Calculated properties

- SnGe3 (P3m1), +1.2% uniaxial strain along [0001]: GFN1-xTB (tight binding) V/N 26.4 Å^3/atom
- NbTa₂TiO₈ (Cmmm, orthorhombic): GGA-PBEsol V/N 11.4 Å^3/atom
- PtCoFe₂B₂ (Cm, monoclinic): GGA-PBEsol mass per unit volume 11.16 g/cc, average nearest-neighbor distance 2.115 angstrom, lattice constant a 7.232 angstrom, lattice parameter b 4.390 angstrom, lattice parameter c 5.105 angstrom, lattice parameter β (conventional cell) 134.7 degrees
- Ta₂CGe (R-3m, rhombohedral): PET-MAD-S 1.6 (machine-learned potential) E_f -0.50 eV per atom
- WFeO₃F₂ (Cmcm, orthorhombic): PBE+U magnetic moment 0.00 Bohr magnetons per atom
- RuPbO₃Te (Amm2, orthorhombic): GGA-PBE (remark: doubtful: it includes the strain energy of another functional's geometry) E_f -0.55 eV per atom
- MoWN₂ (Amm2, orthorhombic): LAK near-Fermi-level density of states (DOS, window half-width ≈ 0.4 eV) 0.491 states/eV per atom
- PbGeSeTe (P4/mmm, tetragonal): PET-OMat-S (machine-learned potential) V/N 29.7 Å^3/atom
- GeS, sheet: SevenNet-0 (machine-learned potential) min. optical phonon freq. at Γ (imag. as negative) 59.09 1/cm
- PbGeO2 (Cm): HSE06@PBE calculated lowest direct bandgap 2.366 eV
- VB (Fm-3m, cubic), -1.5% uniaxial strain parallel to [110]: PET-OMat-S (machine-learned potential) V/N 9.8 Å^3/atom; vs experiment: unstrained VB (Cmcm): volume = 9.16 Å³/atom (295 K, diffraction)
- Mg₃Se₂S (Imm2, orthorhombic): DFT-LDA (remark: doubtful) reciprocal of the direction-averaged inverse hole effective mass 0.989 m0
- TiCa₃CAs₂ (P-6m2, hexagonal), P = 2 GPa: r²SCAN (remark: not the ground state) magnetic moment 0.18 Bohr magnetons per atom
- InAlSc₃YN₆ (Pmm2, orthorhombic): DFT-LDA calculated lowest direct bandgap 0.699 eV
- LaP₅ (P2₁/m, monoclinic), biaxially strained by -0.75% in the (001) plane: GGA-PBEsol (remark: doubtful: this method may have relaxed the cell to another structure than the given one) lattice constant a 4.598 angstrom, lattice parameter b 9.536 angstrom, lattice parameter c 5.653 angstrom, mass per unit volume 4.162 g/cc, average nearest-neighbor distance 2.315 angstrom, distance from lanthanum to the closest atom in its first coordination shell 2.882 angstrom; vs experiment: LaP5 (P21/m): a = 4.885, b = 9.673, c = 5.577 Å (diffraction, on the paper's own axes)
- TiNiCdTe₄, sheet, under an in-plane biaxial strain of +0.5%: GGA-PBEsol near-Fermi-level density of states (DOS, window half-width ≈ 0.2 eV) 0.831 states/eV per atom, highest spin moment of any atom 0.008 Bohr magnetons
- orthorhombic NiGe (Pnma): rev-vdW-DF2 near-Fermi-level density of states (DOS, window half-width ≈ 0.2 eV) 0.324 states/eV per atom
- CuPtTe₂ (P4/mmm, tetragonal): PET-OMat-S (machine-learned potential) V/N 21.3 Å^3/atom
- AlGa₂PSb₂ (P3m1, trigonal): PET-OMat-S (machine-learned potential) V/N 27.0 Å^3/atom
- C54 TiSi₂, uniaxial ε_[100] = +1.5%, ε_⊥ = 0: r²SCAN calculated electronic band gap 0.00 eV; vs experiment: unstrained TiSi2 (face-centred orthorhombic, Fddd): band gap = 0 eV (a metal, no gap)
- AuCu2 (P-3m1), -3% uniaxial strain along [0001]: PW91+SOC near-Fermi-level density of states (DOS, window half-width ≈ 0.2 eV) 0.284 states/eV per atom, Fermi-surface average of v_F 10.50 10⁵ m/s
- ZnBeSeTe (P3m1, trigonal): GLLB-SC reciprocal of the direction-averaged inverse hole effective mass 0.322 m0
- MoRu (P-6m2), at 7.5 GPa: r²SCAN near-Fermi-level density of states (DOS, window half-width ≈ 0.2 eV) 0.827 states/eV per atom, Fermi-surface average of v_F 5.438 10⁵ m/s
- In₂PAs (P-4m2, tetragonal), biaxially strained by +0.5% in the (001) plane: GW (G0W0 from PBE) calculated electronic band gap 0.56 eV
- Al3In (Pm-3m), +1.5% biaxial strain in the (111) plane, other dimensions held: GGA-PBE average nearest-neighbor distance 3.022 angstrom, distance from indium to the closest atom in its first coordination shell 3.022 angstrom, longest In bond length in the first coordination shell 3.052 angstrom
- rock-salt SrSe, +2.4% uniaxial strain parallel to [001]: GGA-PBEsol V/N 30.3 Å^3/atom; vs experiment: unstrained SrSe (Fm-3m): volume = 30.23 Å³/atom (diffraction)
- ZnPb₂SeTe₂ (P3m1, trigonal), P = 3 GPa: DFT-LDA G_Hill 15.54 GPa, VRH-averaged elastic modulus E 43.30 GPa, C11 77.93 GPa, C12 61.81 GPa, C13 59.42 GPa, C33 94.38 GPa
- Bi₂O₂Se (I4/mmm, tetragonal): r²SCAN calculated electronic band gap 0.92 eV
- GeTiO₃ (P4mm, tetragonal): AM05 V/N 12.6 Å^3/atom
- NbTaNa₂O₆ (R-3, rhombohedral): GW (G0W0 from PBEsol) calculated lowest direct bandgap 3.532 eV
- SnSi₃Ge₄ (P-43m, cubic), biaxially strained by -2% in the (001) plane: GGA-PBEsol V/N 22.3 Å^3/atom
- Zn₅Mg₃O₈ (P3m1, trigonal), P3m1 ordered phase, 12% dissimilar pairs: HSE03 (remark: doubtful: it includes the strain energy of another functional's geometry) energy relative to the P3m1 ordering with 25% unlike pairs 1.492 meV/atom